Compound; Symmetry; System; Functional; Remark; Result; experiment
MoOF3; Cmcm; -; hybrid DFT (HSE06); without spin-orbit coupling; HSE06 minimum same-k energy spacing from the lowest conduction band to the next near the conduction band minimum (up to 5 eV) 0.31 eV; -
Hg2PbGeP4; I-4; -; DFT (r2SCAN); -; "phonon MFP at 50% of cumulative κ_L at 300 K from the Boltzmann transport equation with r2SCAN 83.4 nm; τ_4ph⁻¹/τ_tot⁻¹ for heat-carrying modes (r2SCAN-BTE, T = 300 K) 24.6 %"; -
Sc4AsS4; I4/m; -; DFT (r2SCAN); -; heat of formation -2.01 eV per atom; -
NaSc2S3 (10-11); P-3m1; -; DFT (r2SCAN); -; surface energy σ 0.71 J/m2; -
AgZn2GaTe4; Cm; -; r2SCAN+rVV10; -; compression modulus 48 GPa; -
CdAs2; I4122; temperature: 300; hybrid DFT (HSE06); -; lattice thermal conductivity along the c axis at 300 K (BTE, HSE06) 4.96 W/m·K; -
KLaO2; R-3m; -; r2SCANh; -; theoretical VBM–CBM gap 5.03 eV; -
Fe2CrAl; F-43m; (111) surface; DFT (r2SCAN); -; surface energy σ 2.36 J/m2; -
SiC2N6H12F6; C2/m; -; r2SCAN+D4; -; compression modulus 22 GPa; -
Rb2PbCl6; Fm-3m; -; DFT (r2SCAN); -; volume per atom 30.3 Å3/atom; volume 29.46 Å³/atom (diffraction)
layered perovskite LiLaTiO4; -; -; hybrid DFT (HSE06); -; heat of formation -3.18 eV per atom; -
AgHg2GaS4; I-42m; -; Boltzmann equation in r2SCAN; -; "relative coherence contribution to the lattice thermal conductivity at 300 K (BTE, r2SCAN) 36.11 %; lattice thermal conductivity anisotropy ratio κ_max/κ_min at 300 K (BTE, r2SCAN) 1.53; smallest principal value of the lattice thermal conductivity tensor at 300 K calculated with the r²SCAN functional 0.276 W/m·K; mean relative phonon linewidth at 300 K (BTE, r2SCAN) 7.97 %; average lattice thermal conductivity at 300 K from the Boltzmann transport equation with r2SCAN 0.37 W/m·K"; -
Y2Ni3Rh; R-3m; -; G0W0@r2SCAN; -; "excited-electron lifetime at 2 eV from one-shot GW 6.8 fs; G₀W₀ IMFP for 2 eV electrons 1.6 nm; G₀W₀ IMFP for 5 eV electrons 0.7 nm; hot-hole lifetime at 2 eV (G0W0) 2.8 fs; hole IMFP at 2 eV (G0W0) 0.5 nm"; -
Y3CrO6; R-3; temperature: 300, grain: 20; DFT (r2SCAN); -; "τ_4ph⁻¹/τ_tot⁻¹ for heat-carrying modes (r2SCAN-BTE, T = 300 K) 1.9 %; phonon MFP at 50% of cumulative κ_L at 300 K from the Boltzmann transport equation with r2SCAN 125.9 nm"; -
Mg5Se4S; Cmc21; -; HSEsol; -; magnetic moment 0.00 μ_B/atom; -
Ag2MgSiSe4; I-4; -; derived from AMSET without the carriers' screening of phonons (r2SCAN's bands fitted to HSE06's, with spin-orbit coupling), and from the phonons' Boltzmann equation (r2SCAN+rVV10); -; n-type zT_max at 600 K with κ_lat extrapolated from 300 K 0.64; -
Ag2ZnSnTeS3; P1; -; hybrid DFT (HSE06); -; magnetic moment 0.00 μ_B/atom; -
Al2CO; R-3m; -; DFT (r2SCAN); -; "electronic dielectric constant 5.38; lowest optical phonon frequency at Γ 154 cm-1; highest Γ-point phonon frequency including LO–TO splitting 931 cm-1; mean infrared-active phonon frequency 388 cm-1"; -
Ge3As2O9; P63/m; -; hybrid DFT (HSE06); -; theoretical VBM–CBM gap 5.07 eV; -
TbPt2Cu3; P6/mmm; wavelength: 1240, thickness: 200; DFT (r2SCAN); -; "smallest principal value of ħω_p 3.99 eV; middle principal plasma frequency normalised by the highest 0.71; reflectance (1240 nm) 83 %; Q_LSP (−ε′/ε″) at 1240 nm 1.41; lightness index L* 82; a* 0.00"; -
ZrMo2O8; C2/m; -; r2SCAN+rVV10; -; "crystallographic density D_x 4.35 g/cm3; energy relative to the most stable decomposition products 27 meV atom⁻¹; cohesive energy 6.22 eV per atom"; ZrMo2O8 (phase not stated): density 3.9 g/cm³
TiTe4 (2 1 0); P4/mcc; -; r2SCAN+rVV10; -; WF 4.54 eV; -
2H-AgNiO2; P63/mmc; -; DFT (r2SCAN); -; "crystallographic density D_x 7.29 g/cm3; energy relative to the most stable decomposition products -44 meV atom⁻¹; cohesive energy 4.11 eV per atom; DOS(E_F) 0.38 per eV per atom"; -
Y8C3N; R-3m; (10-17) surface; DFT (r2SCAN); -; surface energy σ 1.28 J/m2; -
Ti4GaC2; Cmcm; -; DFT (r2SCAN); -; "shear modulus 121 GPa; elastic modulus (E) 295 GPa"; -
Cu2InAlSe2S2; P1; -; HSE06 with independent particles, at long wavelengths; -; "Δn(ω→0) (IPA on HSE06 bands) 0.040; n(0) (HSE06, IPA) 2.48"; -
Cs4ZnP2; R-3m; -; derived from AMSET without the carriers' screening of phonons (r2SCAN's bands fitted to HSE06's, with spin-orbit coupling), and from the phonons' Boltzmann equation (r2SCAN+U); -; dimensionless figure of merit at 600 K, optimized over hole concentration, with the phonon thermal conductivity scaled from 300 K 0.2671; -
SrPd2Sn4 (4 0 1); Cmcm; -; r2SCAN+rVV10; -; WF 3.81 eV; -
Zn2GeS4; I-42m; temperature: 300; DFT-PBEsol; -; "κ_L in the highest-conductivity direction (BTE, PBEsol, 300 K) 15.46 W/m·K; directionally averaged isotopically pure lattice thermal conductivity κ_lat at 300 K from the Boltzmann transport equation with the PBEsol functional 11.81 W/m·K; 4ph share of the total scattering rate of heat-carrying phonons in a PBEsol phonon BTE calculation at 300 K 11.0 %; Λ_50 (PBEsol phonon BTE, 300 K) 138.9 nm; a-axis lattice thermal conductivity at 300 K (BTE, PBEsol) 9.23 W/m·K; lattice thermal conductivity along the b axis at 300 K from the Boltzmann transport equation with PBEsol 9.23 W/m·K"; -
SnS; Pnma; temperature: 300; HSE06+D3; -; "BTE-calculated κ_latt in the direction of easiest heat flow at 300 K (DFT-HSE06) 4.27 W/m·K; HSE06-BTE average κ_lat at 300 K with no isotope scattering 2.85 W/m·K; τ_4ph⁻¹/τ_tot⁻¹ for heat-carrying phonons at T = 300 K (HSE06, Boltzmann equation) 9.9 %; Λ at κ_cum/κ_L = 0.5 (HSE06 phonon BTE, 300 K) 12.3 nm; a-axis lattice thermal conductivity at 300 K (BTE, HSE06) 1.94 W/m·K; bb component of the lattice thermal conductivity tensor at 300 K (BTE with HSE06 force constants) 4.27 W/m·K"; thermal conductivity 1.918 W/(m K) (polycrystal, 99% dense, 323 K, total conductivity from thermal diffusivity)
Pd8In2Sb; P4/mmm; -; DFT (r2SCAN); -; theoretical VBM–CBM gap 0.00 eV; -
Ti3Sn7O20; Cmmm; -; hybrid DFT (HSE06); -; "double refraction at 193 nm calculated from HSE06 hybrid-functional bands 0.204; real part of the complex refractive index at 193 nm from HSE06 bands 1.98"; -